- tetragonal ordered Ge0.5Si2.5N4 in No. 82: PBE+rVV10L calculated band gap 3.55 eV
- cubic LaAlO3 in Pm-3m: HSE06@PBE calculated band gap 5.17 eV; vs experiment: LaAlO3 (R-3c): band gap 5.6 eV (single crystal, optical measurement)
- monoclinic LuSc5Ta2O14 in No. 5, +2.4% biaxial strain in the (001) plane: DFT-PBEsol calculated band gap 3.32 eV
- brownmillerite Sr2In2O5 in Ima2, +0.8% uniaxial strain along [100]: TPSS calculated band gap 1.10 eV
- hexagonal MgFBr in No. 194, +1.2% uniaxial strain along [1-100]: DFT-HSE06 calculated band gap 5.16 eV
- Sr2HfZrO6 in I4/m, -0.8% biaxial strain in the (001) plane: DFT-HSE06 calculated band gap 5.55 eV
- ReSeTe in Pm: r²SCAN+rVV10 calculated band gap 0.00 eV
- tetragonal BTO in No. 99: TPSS calculated band gap 1.80 eV; vs experiment: band gap 3.3 eV (tetragonal)
- orthorhombic H3AlO3 in No. 19: PBE0@PBE calculated band gap 8.36 eV
- monoclinic LaCuS2 in No. 14: B3LYP calculated band gap 2.70 eV
- trigonal Mg2PI in No. 156: GW (G₀W₀@PBE) calculated band gap 3.00 eV
- hexagonal MoSSe in No. 187, -1% uniaxial strain along [0001]: DFT (LDA) calculated band gap 0.64 eV; vs experiment: MoSSe (P3m1): band gap 1.96 eV (film, 1 layer, 13 K, scanning tunnelling spectroscopy)
- AuCdSn2 in P-6m2, P-6m2 order with 50% unlike pairs: DFT-PBE calculated band gap 0.00 eV
- MgSO4 in Cmcm: DFT-r2SCAN calculated band gap 6.34 eV
- TiVGe4 in F222, +1.6% uniaxial strain along [100]: SCAN calculated band gap 0.00 eV
- wurtzite gallium phosphide, -2.4% uniaxial strain along [0001]: HSE06@PBE calculated band gap 1.90 eV; vs experiment: GaP (wurtzite, P63mc): band gap 2.13 eV (nanostructure, 4 K)
- wurtzite beryllium oxide, +3.6% biaxial strain in the (0001) plane, other dimensions held: DFT-PBEsol calculated band gap 6.53 eV; vs experiment: unstrained BeO (P63mc): band gap 10.59 eV (ground-state structure, not zinc-blende; at Γ)
- orthorhombic AuTe2I in No. 51, +0.5% uniaxial strain along [001]: DFT-r2SCAN calculated band gap 0.00 eV
- WMo3Te8 in Pmm2, +3% shear strain between [010] and [001]: HSE06@PBE calculated band gap 1.12 eV
- orthorhombic AlB3N4 in No. 44, at 3 GPa: PBE0@PBE calculated band gap 5.32 eV
- Zr3S4 in Cmmm, +3% biaxial strain in the (100) plane: DFT-PBE calculated band gap 0.00 eV
- rhombohedral NaNbN2 in No. 166, +2% biaxial strain in the (0001) plane: DFT-PBEsol calculated band gap 1.11 eV
- rhombohedral In2AsAl2N5 in No. 160: PBE+SOC calculated band gap 0.00 eV
- tetragonal ordered In0.5Ga0.5N in No. 115: DFT-HSE06 calculated band gap 1.24 eV; vs experiment: In0.5Ga0.5N (alloy, wurtzite, P63mc): band gap 1.75 eV (film, 295 K, optical absorption)
- orthorhombic HfGe3O8 in No. 65, -3.6% biaxial strain in the (001) plane, other dimensions held: HSE06@PBE calculated band gap 4.59 eV
- LiCuClBr in P3m1: GW (G₀W₀@PBE) calculated band gap 2.60 eV
- tetragonal Pb2ZrHfO6 in No. 99, on the lattice of Pb2ZrTiO6: DFT (LDA) (remark: doubtful: it relaxed to a cell whose proportions differ from the given one's by over 8%) calculated band gap 2.08 eV
- SiGe in P3m1: GFN1-xTB (tight binding) calculated band gap 0.32 eV; vs experiment: Si0.5Ge0.5 (alloy, amorphous): optical gap 1.45 eV (film, hydrogenated a-Si,Ge:H, about 50 at.% Ge, glow discharge, Tauc plot)
- cubic Gd3YNi4Sb4 in No. 215, at 12 GPa: DFT-PBEsol calculated band gap 0.31 eV
- diamond (carbon): DFT-HSE06 calculated band gap 5.76 eV; vs experiment: band gap 5.5 eV (diamond, 298 K)
- Hf2ZrTiO8 in Pmm2, at 10 GPa: DFT-PBE calculated band gap 2.35 eV
- monoclinic Ga2AlN3 in No. 8, +1.5% biaxial strain in the (001) plane: AM05 calculated band gap 2.48 eV; vs experiment: Ga2AlN3 (alloy, P63mc): band gap 4.09 eV (film, photoluminescence peak)